Compound  Space group  Case  observed  Method  Remark  Result
CaMgS2  R-3m, no. 166  -  -  r²SCAN  -  theoretical E_gap 3.2 eV
MgCd2Zn3S6  P3m1, no. 156  -  -  GGA-PBEsol  -  E_f -0.8 eV/atom
Ga3B4P7  I-4m2, no. 119  -  -  MACE-MPA-0 (machine-learned potential)  -  E_f -0.2 eV/atom
Sr2AgAuO4  C2/m  -  -  r²SCAN  -  average nearest-neighbor distance around Sr (CN = 6) 2.565 Å
Zn2AlBiO6  R3  -  -  GGA-PBEsol  doubtful  static relative permittivity 17
RhZn2In  I-4m2, no. 119  -  -  vdW-DF2  -  theoretical E_gap 0.0 eV
K3P  P6_3/mmc, no. 194  -  -  GGA-PBEsol  -  C33 35.24 GPa; C44 5.52 GPa; Poisson's ratio (Voigt–Reuss–Hill average) 0.304; longitudinal wave velocity of the polycrystalline aggregate 3.712 km/s; transverse sound velocity vt of the polycrystalline aggregate 1.969 km/s; elastic-constant Debye temperature TD 201.7 K
B3 BeTe  -  (110) in-plane biaxial strain of -1.2%  unstrained BeTe (zinc blende, F-43m): smallest direct gap 4.1 eV (300 K, optical reflection)  HSE  -  theoretical Eg^dir 4.342 eV
ordered Cs0.25K0.25Rb0.5MgAs  I4mm, no. 107  -  -  RS-DDH  -  theoretical Eg^dir 2.085 eV
ordered MgS0.5Te0.5  P3m1, no. 156  -  -  r²SCAN  -  unit cell dimension a 4.286 Å; lattice parameter c 6.975 Å; crystallographic density Dx 3.117 g/cm³; mean distance to the closest neighbouring atom 2.537 Å; min. NN distance for Mg 2.441 Å
Mo2Ru3Ni  P3m1, no. 156  +1.5% shear, axes [11-20] and [1-100]  -  HSE  -  theoretical E_gap 0.0 eV
TiRh2In  P4/mmm, no. 123  -  -  GGA-PBEsol  -  E_f -0.7 eV/atom
Ag2FeSiS4  Fmm2, no. 42  -  -  TM  doubtful: it includes the strain energy of another functional's geometry  E_f -0.3 eV/atom
ordered Zr0.5Ti0.5CoCuIn  P-4m2, no. 115  (110) in-plane biaxial strain of +0.8%  -  GGA-PBEsol  -  wavenumber of the lowest-lying optical phonon at the Brillouin zone centre (negative if imaginary) 61.26 cm-1
TiIr2Al  Fm-3m  on the lattice of TiCo2Al  -  GGA-PBEsol  -  wavenumber of the lowest-lying optical phonon at the Brillouin zone centre (negative if imaginary) 151.6 cm-1
Co4Rh  I4/m, no. 87  -  -  SevenNet-l3i5 (machine-learned potential)  -  polycrystalline shear modulus in the Voigt-Reuss-Hill approximation 78.09 GPa; polycrystalline Young's modulus (Hill) 208.3 GPa; C11 293.9 GPa; C12 138.2 GPa; C13 192.3 GPa; C33 245.7 GPa
HfMo2N  Cmmm, no. 65  -  -  GGA-PBEsol  -  wavenumber of the lowest-lying optical phonon at the Brillouin zone centre (negative if imaginary) 111.2 cm-1
ordered Si0.5Ge0.5  P-6m2, no. 187  under biaxial strain of +1% in the (0001) plane, other dimensions fixed  -  LDA  -  strain energy 2.772 meV per atom; average in-plane normal stress (+ tensile, − compressive) 2.121 GPa
rhombohedral graphite (C)  -  -  -  LDA  -  wavenumber of the lowest-lying optical phonon at the Brillouin zone centre (negative if imaginary) 880.8 cm-1
Ag2HgSiTe2Se2  Pc  -  -  MACE-MPA-0 (machine-learned potential)  -  polycrystalline shear modulus in the Voigt-Reuss-Hill approximation 11.64 GPa; polycrystalline Young's modulus (Hill) 31.58 GPa; highest Γ-point phonon frequency of the simulation cell 363.8 cm-1; energy relative to the composition-weighted average of Ag2HgSiTe4 and Ag2HgSiSe4 in their Pmn21 forms 5.811 meV per atom; Poisson's ratio (Voigt–Reuss–Hill average) 0.357; longitudinal wave velocity of the polycrystalline aggregate 2.955 km/s
Ir3Pd3Ge2Si  Amm2  -  -  GGA-PBEsol  -  volume 14 Å³/atom
InS  R-3m  +4.5% shear strain between [11-20] and [0001]  unstrained InS (orthorhombic, Pnnm): smallest direct gap 2.58 eV (single crystal, 10 K, optical absorption)  r2SCAN+D3(BJ)  -  theoretical Eg^dir 1.161 eV
KGaGeS4  I-4  on the lattice of KGaSnS4  -  r2SCAN+D3(BJ)  -  wavenumber of the lowest-lying optical phonon at the Brillouin zone centre (negative if imaginary) 76.06 cm-1; mean clamped-ion dielectric constant 4.404; static refractive index n(0) averaged over directions 2.099; birefringence (ne − no) -0.045
ordered Hf0.5Zr0.5CoAs  P-4m2, no. 115  -  -  revPBE0  -  theoretical E_gap 2.5 eV
La2AsTe  R-3m, no. 166  (11-20) in-plane biaxial strain of +0.5%  -  GGA-PBEsol  -  volume 31 Å³/atom
Cu2HgSiSe4  I-42m  -4.5% biaxial strain in the (001) plane  -  HSE  -  strain along the (001) plane normal 5.736 %
NbMoRuNi  P-1, no. 2  -  -  SevenNet-l3i5 (machine-learned potential)  -  volume 15 Å³/atom
AlVO4  F-43m, no. 216  -  -  PBEsol+U  -  polycrystalline shear modulus in the Voigt-Reuss-Hill approximation 22.94 GPa; polycrystalline Young's modulus (Hill) 63.89 GPa; C11 118.0 GPa; C12 89.72 GPa; C44 31.73 GPa
PtZn  P4/nmm, no. 129  -  -  HSE  doubtful: it includes the strain energy of another functional's geometry  E_f -0.4 eV/atom
MgAg2SnSe4  I-4, no. 82  -  -  r2SCAN+D3(BJ)  doubtful: it includes the strain energy of another functional's geometry  E_f -0.6 eV/atom
RuSeF  P3m1  -  -  r2SCAN-L  -  near-Fermi-level density of states (DOS, window half-width ≈ 0.2 eV) 0.573 states/eV per atom; Fermi velocity averaged over the Fermi surface 2.147 10⁵ m/s; spin polarization near the Fermi level -97.85 %; largest on-site spin moment 0.975 Bohr magnetons
ordered W0.75Mo0.25Se0.5Te1.5  P3m1, no. 156  -  -  HSE  -  theoretical E_gap 0.6 eV